DFT results

ordered W$_{0.25}$Mo$_{0.75}$S$_{1.5}$Se$_{0.5}$ (space group Cm), at 1.5 GPa | DFT (LDA) | volume 17 Å^3/atom
ordered Ge$_{1.5}$Si$_{1.5}$N$_{4}$ (space group Imm2), +3% biaxial strain parallel to (001) | DFT (PBEsol) | volume 9 Å^3/atom
ZrSi3C2Ge2 (space group P3m1) | DFT (PBEsol) | volume 15 Å^3/atom
beta-strontium cyanamide (space group R-3m) | DFT (r2SCAN) | volume 17 Å^3/atom; vs experiment: volume 17.12 Å³/atom (293 K, diffraction)
ordered Zr$_{0.5}$Ti$_{0.5}$NiSi$_{2}$ (space group Pm), +1.5% biaxial strain parallel to (010) | PET-OMat-S (machine-learned potential) | volume 14 Å^3/atom
SnSi$_{11}$ (space group C222), at 3 GPa | PET-OMat-S (machine-learned potential) | volume 16 Å^3/atom
Mg$_{2}$TiGeO$_{6}$ (space group R3), -0.5% biaxial strain parallel to (0001) | MACE-MPA-0 (machine-learned potential) | volume 10 Å^3/atom
In$_{2}$VCS (space group P-6m2) | BLYP | volume 21 Å^3/atom
Au10InBi (space group C2), -1% biaxial strain in the (100) plane | DFT (PBEsol) | volume 18 Å^3/atom
Cd$_{3}$Al$_{5}$ (space group P2/m) | DFT (PBEsol) | volume 19 Å^3/atom
PbCd2SeTe2 (space group Imm2), at 4 GPa | DFT (r2SCAN) | volume 34 Å^3/atom
Nb$_{5}$Cu$_{4}$Si$_{4}$ (space group I4/m), +0.5% biaxial strain parallel to (001) | MACE-MPA-0 (machine-learned potential) | volume 15 Å^3/atom; vs experiment: unstrained Nb5Cu4Si4 (I4/m): volume 14.38 Å³/atom (diffraction)
cubic BaZrO3 (space group Pm-3m), at 1.5 GPa | DFT (LDA) | volume 14 Å^3/atom; vs experiment: BaZrO3 (Pm-3m) at ambient pressure: volume 14.73 Å³/atom (diffraction)
Sn₂CoTaO₆ (space group Fm-3m, cubic) | SevenNet-l3i5 (machine-learned potential) | volume 13 Å^3/atom
ordered W$_{0.8}$Mo$_{0.2}$ (space group Fmmm), -1.5% biaxial strain parallel to (100) | DFT (PBE) | volume 16 Å^3/atom
CePt$_{2}$Si$_{2}$ (space group P4/nmm) | DFT (PBEsol) | volume 17 Å^3/atom
Ti$_{4}$AlSiC$_{2}$ (space group Pm), at 15 GPa | DFT (PBEsol) | volume 12 Å^3/atom
ordered In$_{0.25}$Ga$_{0.5}$Al$_{0.25}$As (space group P-4m2), uniaxial strain ∥ [100]: -1.2% | PET-OMAD-S+D3(BJ) (machine-learned potential) | volume 23 Å^3/atom
Zn3TlCrO6 (space group R3m) | PBE+U | volume 13 Å^3/atom
Nb$_{3}$S$_{4}$ (space group P6$_{3}$/m) | SevenNet-l3i5 (machine-learned potential) | volume 20 Å^3/atom
Co$_{6}$TiSiGe$_{5}$ (space group P6mm), uniaxial strain ∥ [0001]: +0.75% | DFT (PBEsol) | volume 12 Å^3/atom
hcp ruthenium, +0.5% biaxial strain parallel to (0001) | GFN1-xTB (tight binding) | volume 14 Å^3/atom; vs experiment: unstrained Ru (P63/mmc): volume 13.55 Å³/atom (diffraction)
indium oxide (space group R-3) | RPBE+D3 | volume 14 Å^3/atom; vs experiment: In2O3 (R-3c): volume 12.61 Å³/atom (diffraction)
tetragonal GeS2 (space group I-42d), -1% biaxial strain in the (110) plane | DFT (LDA) | volume 22 Å^3/atom; vs experiment: unstrained GeS2 (I-42d): volume 22.88 Å³/atom (diffraction)